compound; symmetry; experimental value; theory; volume [Å³/atom]
Y2RuRhAl; Imm2; -; r2SCAN meta-GGA; 20.0
C14H14ClNO5; P21; -; r2SCAN+rVV10; 9.6
tetragonal AmCuOS; P4/nmm; -; r2SCAN meta-GGA; 15.8
monoclinic CuTl₃Rb₃Cl₈; C2/m; -; r2SCAN+U+rVV10; 33.8
orthorhombic In₂CuSr; Cmcm; -; r2SCAN meta-GGA; 24.6
Sn2P2S6; R-3; Sn2P2S6 (P21/c): volume 22.66 Å³/atom (diffraction); r2SCAN+rVV10; 24.1
orthorhombic PbHgNa₂; Cmcm; -; r2SCAN meta-GGA; 28.8
cubic PtCoSc₂; Fm-3m; -; r2SCAN meta-GGA; 16.8
rhombohedral PaHCl; R-3m; -; r2SCAN+rVV10; 17.6
monoclinic Zn₃Mo₄Zr₂C₃; C2/c; -; r2SCAN meta-GGA; 13.9
monoclinic V₃RhO₉; C2/c; -; r2SCAN meta-GGA; 15.1
Sr3Cu4Ga4; I-43m; -; r2SCAN meta-GGA; 20.6
orthorhombic AgSr; Pnma; -; r2SCAN meta-GGA; 31.6
Ca5MgBr12; C2/m; -; r2SCAN+rVV10; 31.2
cubic PaBiCs₂O₆; Fm-3m; -; r2SCAN meta-GGA; 16.6
tetragonal RhLaGe₂Si; I4mm; -; r2SCAN meta-GGA; 19.2
cubic Pt₇Y; Fm-3m; -; r2SCAN meta-GGA; 16.2
trigonal ScYS; P3m1; -; r2SCAN meta-GGA; 23.4
AuVSe2; P63/mmc; -; r2SCAN meta-GGA; 20.9
orthorhombic InMnLuSe₃; Cmcm; -; r2SCAN+rVV10; 25.5
tetragonal Ga₄Nb₂Y; I4/mmm; -; r2SCAN meta-GGA; 17.9
triclinic C₃₆H₂₀F₈N₄O₈; P-1; -; r2SCAN+rVV10; 9.8
tetragonal Al₂Ir₂Mg; P4/mbm; -; r2SCAN meta-GGA; 14.9
monoclinic Ga₄Pd₇Ca₃; C2/m; -; r2SCAN meta-GGA; 17.9
monoclinic La₄GeAsTe₂; P2/m; -; r2SCAN+rVV10; 32.0
Na2LuWO4(PO4); Ibca; -; r2SCAN meta-GGA; 14.0
tetragonal PuAcLi₂F₈; I-4; -; r2SCAN meta-GGA; 14.0
Li2SrAg2Sb2; R-3m; -; r2SCAN meta-GGA; 23.2
SrCoC; P21/c; -; r2SCAN meta-GGA; 16.0
trigonal Al₂ScLa₃O₉; P-3m1; -; r2SCAN meta-GGA; 11.6
chalconatronite (Na₂Cu(CO₃)₂·3H₂O); -; volume 10.16 Å³/atom (diffraction); r2SCAN+U+rVV10; 9.8
trigonal Zn₂RbF₆; P-31m; -; r2SCAN meta-GGA; 16.3